When Fe2Co3Pt3 (R-3m) is calculated with PW91, the average DOS within approximately ±0.2 eV of the Fermi level is 0.969 states/eV per atom, the spin polarisation in the vicinity of the Fermi level is -67.60 % and the largest atomic spin magnetic moment is 2.966 μ_B.
We ran DFT-PBEsol on CaHfB4C4 (P4/m) (on the lattice of CaTiB4C4) and found that its average DOS within approximately ±0.2 eV of the Fermi level is 0.089 states/eV per atom.
We ran DFT-PBEsol on the Zr-Nb-W-Re compound Zr2Nb2WRe (C2/m) and found that its average DOS within approximately ±0.2 eV of the Fermi level is 0.626 states/eV per atom, its Voigt–Reuss–Hill shear modulus is 70.14 GPa and its Young's modulus (Voigt–Reuss–Hill average) is 187.9 GPa.
When the Mn-Ni-Al compound MnNi3Al2 (P4/mmm) (-1.5% strain applied along the [100] axis) is calculated with DFT (LDA), the average DOS within approximately ±0.2 eV of the Fermi level is 0.569 states/eV per atom, the spin polarisation in the vicinity of the Fermi level is -20.07 % and the largest atomic spin magnetic moment is 3.401 μ_B.
When the Pt-Zn-Sn compound Pt2ZnSn (F-43m) (at 8 GPa) is calculated with DFT-PBEsol, the average DOS within approximately ±0.2 eV of the Fermi level is 0.463 states/eV per atom and the average band velocity magnitude at E_F is 7.295 10⁵ m/s.
When the Gd-Ga compound GdGa (Cmcm) (ε_biax = +0.5% in the (001) plane) is calculated with DFT-PBEsol, the average DOS within approximately ±0.2 eV of the Fermi level is 0.833 states/eV per atom, the average band velocity magnitude at E_F is 2.885 10⁵ m/s, the spin polarisation in the vicinity of the Fermi level is -3.23 %, the largest atomic spin magnetic moment is 6.922 μ_B, the E_strained − E_unstrained is 0.321 meV per atom and the half-trace of the in-plane stress tensor (compression negative) is 0.543 GPa. In experiments on unstrained GdGa (Cmcm), the ordered moment is 6.7 μB (for Gd, 3.6 K, neutron powder diffraction).
We ran DFT (LDA) on CaCu2Ge2 (calcium copper germanide) (I4/mmm) and found that its average DOS within approximately ±0.2 eV of the Fermi level is 0.296 states/eV per atom.
We ran DFT-r2SCAN on westerveldite (FeAs) (ε_biax = +2.4% in the (010) plane) (remark: doubtful) and found that its average DOS within approximately ±0.2 eV of the Fermi level is 0.097 states/eV per atom.
When HfTaCSi (R3m) is calculated with DFT-PBEsol, the average DOS within approximately ±0.2 eV of the Fermi level is 0.564 states/eV per atom and the average band velocity magnitude at E_F is 4.406 10⁵ m/s.
When TiTaN2 (titanium tantalum nitride) (P-6m2) (at 4 GPa) is calculated with optB88-vdW, the average DOS within approximately ±0.2 eV of the Fermi level is 0.441 states/eV per atom and the average band velocity magnitude at E_F is 3.773 10⁵ m/s.
We ran DFT-r2SCAN on Cu2TlSe2 (copper thallium selenide) (I4/mmm) and found that its average DOS within approximately ±0.2 eV of the Fermi level is 0.464 states/eV per atom.
We ran DFT-PBE on Cr3TiSi4 (chromium titanium silicide) (R3) and found that its average DOS within approximately ±0.2 eV of the Fermi level is 0.710 states/eV per atom.
When SiTiN2F2 (Cmmm) is calculated with PBE+D3(BJ), the average DOS within approximately ±0.2 eV of the Fermi level is 0.411 states/eV per atom.
When NbPtSSe3 (P3m1) is calculated with DFT-PBE, the average DOS within approximately ±0.2 eV of the Fermi level is 0.475 states/eV per atom.
We ran DFT-PBEsol on PbFe2SnO6 (P4/mmm) (at 6 GPa) and found that its average DOS within approximately ±0.2 eV of the Fermi level is 0.439 states/eV per atom and its largest atomic spin magnetic moment is 2.661 μ_B.
We ran DFT-PBEsol on ordered Hg0.75Zn0.25 (Pm-3m) and found that its average DOS within approximately ±0.2 eV of the Fermi level is 0.329 states/eV per atom and its average band velocity magnitude at E_F is 12.46 10⁵ m/s.